Cr₃Al₄C₆ (R3̄m, rhombohedral) by DFT (PBE) => average volume per atom 10 Å³ per atom
zinc-blende boron phosphide by DFT (r2SCAN) => bulk modulus B 170 GPa [expt.: bulk modulus 173 GPa (zinc blende, elastic measurements)]
Zn₂Co₃O₈ (P6₃mc, hexagonal), +0.5% (0001) biaxial strain by DFT (PBEsol) => average volume per atom 10 Å³ per atom
GeSi2N4 (Pm), -1% biaxial strain in the (001) plane by GFN1-xTB (tight binding) => harmonic average of the effective mass of holes over crystal directions 1.930 mₑ, E(ε) − E(0) 2.292 meV per atom, mean in-plane normal stress in the tension-positive convention -3.126 GPa
fcc iridium (Fm3̄m, cubic) by DFT (r2SCAN) => average DOS within approximately ±0.2 eV of the Fermi level 0.893 states/eV per atom, average band velocity magnitude at E_F 8.038 10⁵ m/s, Voigt–Reuss–Hill shear modulus 235.9 GPa, aggregate Young's modulus Y (VRH) 586.2 GPa, elastic stiffness coefficient c11 632.2 GPa, elastic stiffness coefficient c12 253.0 GPa [expt.: shear modulus 210 GPa (fcc), Young's modulus 538 GPa (293 K), C11 580 GPa (single crystal, 300 K), C12 242 GPa (fcc, 298 K)]
Cu₅Ni₄Co (P6̄m2, hexagonal), at a pressure of 20 GPa by DFT (PBEsol) => calculated E_gap 0.0 eV
In2NiAg (F-43m) by DFT (PBE) (remark: doubtful: the cell is unstable against strain in DFT) => elastic stiffness coefficient c11 53.96 GPa, elastic stiffness coefficient c12 82.61 GPa, elastic stiffness coefficient c44 6.34 GPa
AgCd2AlS4 (Pmn21) by DFT (PBEsol) => calculated E_gap 1.4 eV
MnCrB₈ (C2/m, monoclinic), +0.5% (001) biaxial strain by MACE-MPA-0 (machine-learned potential) => E(ε) − E(0) 0.654 meV per atom, mean in-plane normal stress in the tension-positive convention 2.751 GPa
NbHfSe₄, two-dimensional crystal by LDA (VWN) (remark: doubtful) => average DOS within approximately ±0.2 eV of the Fermi level 0.434 states/eV per atom
W3Ti2Si4 (C2/m), on the lattice of W3Zr2Si4 by TPSS => average DOS within approximately ±0.2 eV of the Fermi level 0.584 states/eV per atom
Al₂Cu₃Ni₃ (R3m, rhombohedral), at a pressure of 3 GPa by DFT (LDA) => calculated E_gap 0.0 eV
wurtzite cadmium telluride, -3% (0001) biaxial strain, out-of-plane dimension fixed by DFT (PBEsol) => effective mass of electrons 0.07 mₑ [expt.: unstrained CdTe (F-43m): electron mass 0.096 m_e (298 K, density-of-states)]
beta-CrPO4 (Cmcm), +3% biaxial strain in the (001) plane by DFT (PBEsol) (remark: not the ground state) => average volume per atom 11 Å³ per atom [expt.: unstrained CrPO4 (Imma): volume 11.74 Å³/atom (diffraction)]
Nb2O5 (I4/mmm) by DFT (PBE) => average volume per atom 19 Å³ per atom [expt.: Nb2O5 (C2/c): volume 11.91 Å³/atom (diffraction)]
AlGaIn₂N₄ (P3m1, trigonal), +1.5% (112̄0) biaxial strain by GFN1-xTB (tight binding) => E(ε) − E(0) 3.095 meV per atom, mean in-plane normal stress in the tension-positive convention 2.193 GPa